First-principles data

We ran DFT-LDA on rhombohedral ZnZrI₆ (space group R3) and found that its atomic volume is 33.8 Å³/atom.
When YInN2 (space group P4/nmm) (+1.5% biaxial strain in the (001) plane, other dimensions held) is calculated with DFT (PBE), the avg. NN distance r_NN is 2.304 angstrom, the smallest first-neighbour distance of nitrogen is 2.241 angstrom and the longest N–neighbour distance in the first coordination sphere is 2.473 angstrom.
We ran DFT (r2SCAN) on tetragonal La₂Fe₃AuSi₄ (space group P-4m2) (remark: not the ground state) and found that its magnetic moment per atom is 0.80 μ_B/atom.
When Mg2SSe (space group P-4m2) (+1.6% uniaxial strain along [001]) is calculated with DFT (PBEsol) (remark: without LO-TO splitting), the highest phonon wavenumber at q = 0 (without LO–TO splitting) is 330 cm⁻¹.
We ran PBE+D3(BJ) on monoclinic NbW₃S₇Se (space group Pm) (ε_[010] = +1.5%, uniaxial) and found that its atomic volume is 18.1 Å³/atom.
When BaSrTi2O6 (space group P4/mmm) (+0.8% uniaxial strain along [001]) is calculated with PET-MAD-S 1.6 (machine-learned potential), the elastic strain energy is 0.600 meV atom⁻¹ and the applied uniaxial stress (σ > 0 for tension) is 2.004 GPa.
We ran PET-OMat-S (machine-learned potential) on chalcopyrite silver selenogallate (ε_[100] = -0.8%, uniaxial) and found that its atomic volume is 25.8 Å³/atom. As measured, unstrained AgGaSe2 (I-42d) has a volume of 24.26 Å³/atom (diffraction).
When tetragonal Li₄SrSe₂Br₂ (space group P4/mmm) (ε_[110] = +1.5%, uniaxial) is calculated with DFT (PBE), the average lateral strain is -0.357 %.